Calculated properties

Formula	Symmetry	experiment	Method	Remark	Result
triclinic NiBF6	P-1, #2	-	r²SCAN+U	-	computed bandgap 1.5 eV
rhombohedral Ta4Nb2Mn7 intermetallic	R-3m, #166	-	DFT-r2SCAN	-	average volume per atom 15 Å3/atom
monoclinic Zn3Sb2As4	P21, #4	-	DFT-r2SCAN	-	magnetic moment 0.0 μ_B/atom
monoclinic zirconium tungsten telluride ZrWTe4	C2/m, #12	-	r²SCAN+rVV10	-	theoretical density 7.53 g/cm^3; E_compound − E_competing phases 98 meV/atom; atomization energy per atom 4.55 eV per atom; D(EF) 0.28 per eV per atom
hexagonal LiIO3	-	volume 13.44 Å³/atom (diffraction)	DFT-r2SCAN	-	average volume per atom 13 Å3/atom
monoclinic Ba4IrO6(O2)	C2/m, #12	-	DFT-r2SCAN	-	max. atomic moment 1.15 μB; saturation magnetization 0.00 T; E(lowest non-FM order) − E(FM) -16 meV per magnetic atom
Gd3Ga5O12	Ia-3d	bulk modulus 172 GPa (garnet, single crystal, 298 K, from single-crystal stiffnesses)	DFT-r2SCAN	-	bulk elastic modulus 173 GPa
monoclinic Mn2HfSi2O9	Cm, #8	-	r²SCAN+U+rVV10	-	magnetic moment 0.0 μ_B/atom
tetragonal Ni2Pd3Au intermetallic	P4mm, #99	-	DFT-r2SCAN	the magnetic order is undecided	magnetic moment 0.0 μ_B/atom
PtAu2CrO6	P41	-	r²SCAN+U	-	theoretical density 9.14 g/cm^3; E_compound − E_competing phases 30 meV/atom; D(EF) 0.28 per eV per atom
monoclinic cadmium iridium oxide Cd3IrO6	P21/c, #14	-	DFT-r2SCAN	-	shear modulus 48 GPa; modulus of elasticity 130 GPa
B20 RhSi	P213, #198	-	DFT-r2SCAN	-	occupied Rh d-band center -3.54 eV